{"formula": "SrPbHf2O6", "sg": "P4/mmm", "xc": "PBEsol", "atomic volume [Å^3/atom]": 14.0}
{"formula": "ordered In0.6Al0.4P0.4Sb0.6", "sg": "R3m", "case": "+1.2% strain applied along the [1-100] axis", "xc": "SOGGA", "atomic volume [Å^3/atom]": 28.5}
{"formula": "Ag4SeF2", "sg": "P2/m", "xc": "PBEsol", "atomic volume [Å^3/atom]": 18.0}
{"formula": "Hg2MgS3", "sg": "Cc", "xc": "HSE06", "atomic volume [Å^3/atom]": 24.8}
{"formula": "Al2FeSc6", "sg": "P-62m", "xc": "PBEsol", "atomic volume [Å^3/atom]": 20.2}
{"formula": "ScYCO", "sg": "R-3m", "xc": "PBEsol", "atomic volume [Å^3/atom]": 15.1}
{"formula": "Ni2Pt3Fe", "sg": "P-1", "case": "C2/m ordering", "xc": "EAM (force field)", "atomic volume [Å^3/atom]": 12.7}
{"formula": "C7H8S", "sg": "P21", "case": "+1.2% isotropic strain within the (010) plane", "xc": "r2SCAN+D4", "atomic volume [Å^3/atom]": 10.4}
{"formula": "ordered GaP0.5As0.375Sb0.125", "sg": "P3m1", "case": "-1% strain applied along the [11-20] axis", "xc": "PBEsol", "atomic volume [Å^3/atom]": 21.9}
{"formula": "cubic strontium molybdate(IV)", "sg": "Pm-3m", "xc": "PBEsol", "atomic volume [Å^3/atom]": 12.3}
{"formula": "Sc6Zn7", "sg": "R-3m", "xc": "HSE06", "atomic volume [Å^3/atom]": 18.7}
{"formula": "VHgF5", "sg": "C2/c", "xc": "PBE+U", "atomic volume [Å^3/atom]": 15.8}
{"formula": "strontium trisulfide (SrS3)", "sg": "Aea2", "case": "+2.4% isotropic strain within the (001) plane", "xc": "LDA", "atomic volume [Å^3/atom]": 23.7}
{"formula": "Ru9Ni", "sg": "P-6m2", "xc": "r2SCAN", "atomic volume [Å^3/atom]": 13.3}
{"formula": "Tl3AgAu2Ca3", "sg": "P-62m", "xc": "r2SCAN", "atomic volume [Å^3/atom]": 24.6}
{"formula": "Cr2Ta3", "sg": "I4/mmm", "xc": "r2SCAN", "atomic volume [Å^3/atom]": 15.3}
{"formula": "B2S2O9", "sg": "C2", "case": "at 3 GPa", "xc": "HSE06+D3", "atomic volume [Å^3/atom]": 10.0}
{"formula": "FeCo4Zn2Sn", "sg": "P4/mmm", "xc": "LDA", "atomic volume [Å^3/atom]": 11.6}
{"formula": "BaAuSn3", "sg": "I4mm", "case": "-2% biaxial strain in the (001) plane", "xc": "PBEsol", "atomic volume [Å^3/atom]": 27.2, "expt.": "unstrained BaAuSn3 (I4mm): volume = 27.75 Å³/atom (293 K, diffraction)"}
{"formula": "VS2H", "sg": "R3m", "xc": "HSE06+D3", "atomic volume [Å^3/atom]": 13.1}
{"formula": "SrInAgSSe2", "sg": "Cmcm", "xc": "r2SCAN", "atomic volume [Å^3/atom]": 24.0}
{"formula": "ZnBe3Te3S", "sg": "R3m", "case": "Cm-ordered, unlike-pair fraction 50%", "xc": "r2SCAN", "atomic volume [Å^3/atom]": 21.8}
{"formula": "double perovskite cesium sodium indium chloride", "xc": "PET-OMat-S (machine-learned potential)", "atomic volume [Å^3/atom]": 31.1}
{"formula": "AgNi2Sc3", "sg": "P4/mmm", "case": "-1.2% isotropic strain within the (100) plane", "xc": "PET-OMAD-S (machine-learned potential)", "atomic volume [Å^3/atom]": 16.4}
{"formula": "Ti4CrMoNi2", "sg": "P4/mmm", "xc": "OFR2", "atomic volume [Å^3/atom]": 13.9}
{"formula": "InKS2", "sg": "Pna21", "case": "+2% isotropic strain within the (100) plane", "xc": "PET-OMAD-S+D3(BJ) (machine-learned potential)", "atomic volume [Å^3/atom]": 26.4, "expt.": "unstrained InKS2 (C2/c): volume = 27.91 Å³/atom (diffraction)"}
{"formula": "Mo5W", "sg": "P-3m1", "xc": "r2SCAN", "atomic volume [Å^3/atom]": 15.7}
{"formula": "2H-silicon carbide", "xc": "TPSS", "atomic volume [Å^3/atom]": 10.4, "expt.": "volume = 10.34 Å³/atom (diffraction)"}
{"formula": "triiron tetraselenide (Fe3Se4)", "sg": "C2/m", "xc": "PBEsol", "atomic volume [Å^3/atom]": 15.2, "expt.": "volume = 17.70 Å³/atom (diffraction)"}
{"formula": "Y3LuS4Te2", "sg": "P-1", "case": "P-1 order with 36% unlike pairs", "xc": "r2SCAN", "atomic volume [Å^3/atom]": 29.8}
{"formula": "CaIrGeSn", "sg": "Cmc21", "case": "at 2 GPa", "xc": "PBEsol", "atomic volume [Å^3/atom]": 19.6}
{"formula": "WMnPd4", "sg": "P4/mmm", "xc": "PET-OMat-S (machine-learned potential)", "remark": "not the ground state", "atomic volume [Å^3/atom]": 15.2}